Simulation summary

Compound, Space group, System, Functional, Result, measured
Sc4PtNi2Ga, "R-3m, #166", -, PET-OMat-S (machine-learned potential), shear modulus (Hill average) 35.98 GPa; Young's modulus (Hill average) 96.96 GPa; elastic constant C11 164.0 GPa; elastic constant C12 81.19 GPa; elastic constant C13 73.08 GPa; elastic constant C33 169.2 GPa, -
LaYCu2O4, P-3m1, -, SevenNet-l3i5 (machine-learned potential), shear modulus (Hill average) 26.72 GPa; Young's modulus (Hill average) 74.00 GPa; elastic constant C11 145.2 GPa; elastic constant C12 64.16 GPa; elastic constant C13 84.86 GPa; elastic constant C33 245.5 GPa, -
MgCdGe2P3As, "P1, #1", -, MACE-MPA-0 (machine-learned potential), shear modulus (Hill average) 22.24 GPa; Young's modulus (Hill average) 59.94 GPa; Poisson's ratio (Hill average) 0.347; longitudinal speed of sound in a polycrystal 4.884 km/s; transverse speed of sound in a polycrystal 2.361 km/s; elastic Debye temperature 276.2 K, -
GaSb, F-43m, on the lattice of InSb, PET-OMat-S (machine-learned potential), shear modulus (Hill average) 21.11 GPa; Young's modulus (Hill average) 43.93 GPa; elastic constant C11 38.37 GPa; elastic constant C12 4.73 GPa; elastic constant C44 24.57 GPa; Poisson's ratio (Hill average) 0.041, "unstrained GaSb (phase not stated): shear modulus 34.2 GPa (isotropic average); unstrained GaSb (zincblende, F-43m): Young's modulus 88 GPa (isotropic polycrystal average), Poisson's ratio 0.31"
Hf3TaBi2As2, "P3m1, #156", on the lattice of Hf3ZrBi2As2, PET-OMAD-S (machine-learned potential), shear modulus (Hill average) 45.67 GPa; Young's modulus (Hill average) 119.4 GPa; elastic constant C11 137.9 GPa; elastic constant C12 73.51 GPa; elastic constant C13 90.94 GPa; elastic constant C33 145.7 GPa, -
ordered ZnSe0.75S0.25, "P-43m, #215", -, PBEsol, shear modulus (Hill average) 29.85 GPa; Young's modulus (Hill average) 78.13 GPa; elastic constant C11 92.76 GPa; elastic constant C12 55.78 GPa; elastic constant C44 41.15 GPa, -
BaZrO3, "R-3, #148", -, PET-OMat-S (machine-learned potential), shear modulus (Hill average) 36.15 GPa; Young's modulus (Hill average) 96.35 GPa; elastic constant C11 187.0 GPa; elastic constant C12 97.20 GPa; elastic constant C13 54.50 GPa; elastic constant C33 118.3 GPa, "BaZrO3 (Pm-3m): shear modulus 103 GPa, Young's modulus 243 GPa"
HgMg3S3Te, "R3m, #160", -, r²SCAN, shear modulus (Hill average) 17.13 GPa; Young's modulus (Hill average) 46.33 GPa; elastic constant C11 82.44 GPa; elastic constant C12 39.85 GPa; elastic constant C13 34.45 GPa, -
CoPdNi3, Imm2, -, MACE-MPA-0 (machine-learned potential), shear modulus (Hill average) 89.71 GPa; Young's modulus (Hill average) 233.7 GPa; Poisson's ratio (Hill average) 0.302; longitudinal speed of sound in a polycrystal 5.776 km/s; transverse speed of sound in a polycrystal 3.075 km/s; elastic Debye temperature 447.4 K, -
ZnSi2O5, "C2/c, #15", -, MACE-MPA-0 (machine-learned potential), shear modulus (Hill average) 83.37 GPa; Young's modulus (Hill average) 218.2 GPa; Poisson's ratio (Hill average) 0.309; longitudinal speed of sound in a polycrystal 8.562 km/s; transverse speed of sound in a polycrystal 4.503 km/s; elastic Debye temperature 691.8 K, -
Pt4Au2Ag3, C2/m, -, PET-OMat-S (machine-learned potential), shear modulus (Hill average) 37.02 GPa; Young's modulus (Hill average) 103.0 GPa; Poisson's ratio (Hill average) 0.391; longitudinal speed of sound in a polycrystal 3.534 km/s; transverse speed of sound in a polycrystal 1.495 km/s; elastic Debye temperature 196.9 K, -
CuSiAsS, "R3m, #160", -, MACE-MPA-0+D3(BJ) (machine-learned potential), shear modulus (Hill average) 31.81 GPa; Young's modulus (Hill average) 84.92 GPa; elastic constant C11 134.4 GPa; elastic constant C12 68.11 GPa; elastic constant C13 51.55 GPa; elastic constant C33 159.8 GPa, -